Calculated properties

| compound | space group | case | theory | remark | result | lab value |
|---|---|---|---|---|---|---|
| TiO2 | P6222 | +2% biaxial strain in the (10-10) plane | GFN1-xTB (tight binding) | - | calculated direct band gap 3.120 eV | unstrained TiO2 (anatase, I41/amd): smallest direct gap = 3.5 eV |
| CaCdBr4 | P2/m | -1.5% uniaxial strain along [001] | HSE06@PBE | - | calculated band gap 4.15 eV | - |
| CoGe | R-3m | -0.5% biaxial strain in the (11-20) plane | PBEsol | - | density of states within about 0.2 eV of the Fermi energy 0.819 states/eV per atom; mean Fermi velocity ⟨v_F⟩ 3.474 10⁵ m/s; spin polarization near the Fermi level -17.67 %; largest local magnetic moment (spin contribution) 0.219 Bohr magnetons; E_strained − E_unstrained 0.618 meV per atom; avg. in-plane stress (+ = tension) -1.359 GPa | - |
| BN | P-6m2 | - | optB88-vdW | without LO-TO splitting | highest Γ-point phonon frequency 1339 cm⁻¹ | BN (hexagonal, AA' stacking, P63/mmc): highest zone-centre phonon = 1367 cm⁻¹ (infrared spectroscopy) |
| Ni2Al5 | R-3m | +1.6% biaxial strain in the (0001) plane | EAM (force field) | - | volume 14.1 Å³ per atom | - |
| MnCo2 | Fd-3m | - | PBEsol | - | density of states within about 0.2 eV of the Fermi energy 1.103 states/eV per atom; spin polarization near the Fermi level -55.39 %; G_Hill 71.11 GPa; Young's modulus (Voigt–Reuss–Hill average) 189.0 GPa; elastic stiffness constant C11 244.7 GPa; elastic stiffness constant C12 154.0 GPa | - |
| Sn4AsF4Cl | Cm | at 1.5 GPa | HSE06 | doubtful: the step to a band edge, which was taken from another method's bands, may not hold here | calculated band gap 0.70 eV | - |
| InGa2As2P | P3m1 | - | WC | - | volume 24.1 Å³ per atom | - |
| Fe3NiO4 | Pmmm | +2% biaxial strain in the (001) plane | LDA | - | largest local magnetic moment (spin contribution) 3.619 Bohr magnetons | - |
| Ag10Cu2Sn3Sb | Pm | -0.8% uniaxial strain along [010] | MACE-MPA-0 (machine-learned potential) | - | volume 18.7 Å³ per atom | - |
| ordered HfGe0.5Si0.5O4 | I-4 | - | PBEsol | - | calculated direct band gap 4.446 eV | - |
| KLaTi2O6 | Amm2 | -1% biaxial strain in the (001) plane | PET-MAD-S 1.6 (machine-learned potential) | - | E_strained − E_unstrained 2.718 meV per atom; avg. in-plane stress (+ = tension) -3.725 GPa | - |
| Li4PH | I41/a | - | LDA | - | m_h* (harmonic average over directions) 1.343 m_0 | - |
| InSn | Pm-3m | - | MACE-MPA-0 (machine-learned potential) | - | volume 27.3 Å³ per atom | - |
| BiCl | C2/m | - | PBEsol+D3(BJ) | - | calculated direct band gap 0.468 eV | - |
| CdHgSe2 | P-4m2 | - | PBEsol | - | volume 28.4 Å³ per atom | - |
| Ge5Si | P3m1 | +2.25% biaxial strain in the (11-20) plane, other dimensions held | PBE | - | E_strained − E_unstrained 10.94 meV per atom; avg. in-plane stress (+ = tension) 3.227 GPa | - |
| Lu2CaS4 | Fd-3m | - | PBE | doubtful | m_h* (harmonic average over directions) 0.830 m_0 | - |
| LiAuI4 | P21/c | +1% biaxial strain in the (001) plane | HSE06@PBE | - | calculated band gap 0.94 eV | - |
| ordered RuGe0.25Si0.75 | R3 | - | PET-OMat-S (machine-learned potential) | without LO-TO splitting | highest Γ-point phonon frequency 420 cm⁻¹ | - |
| PtTe2 | P-3m1 | - | r²SCAN+rVV10 | - | lowest optical phonon frequency at Γ (imaginary shown as negative) 105.2 cm⁻¹ | - |
| ordered Mg0.25Zn0.75O | P3m1 | -1% biaxial strain in the (0001) plane | HSE06@PBE | - | calculated band gap 2.88 eV | Mg0.25Zn0.75O (alloy, wurtzite, P63mc): band gap = 3.8 eV (film, 300 K, optical absorption) |
| ZrTaCSi | R3m | at 9 GPa | LAK | - | calculated band gap 0.00 eV | - |
| ZrSiO4 | F-43m | at 1.5 GPa | GW (G0W0 from PBE) | - | calculated direct band gap 7.038 eV | - |